Computed values

With SCAN+rVV10, we obtain for SrOsF6 (R-3m) a net moment of 0.25 μB/atom. With rev-vdW-DF2, we obtain for Nb (Im-3m) (+0.8% biaxial strain in the (110) plane) a volume of 18.1 Å³/atom. In the lab, unstrained Nb (Im-3m) shows a volume of 18.07 Å³/atom (diffraction). With HSE06+D3, we obtain for HfSe6Sn2 (R-3, no. 148) a volume of 26.8 Å³/atom. Calculations on chalcopyrite CuGaTe2 (I-42d) (+1% uniaxial strain along [110], other dimensions held) with HSE yield a mean electron mass of 0.10 m_e.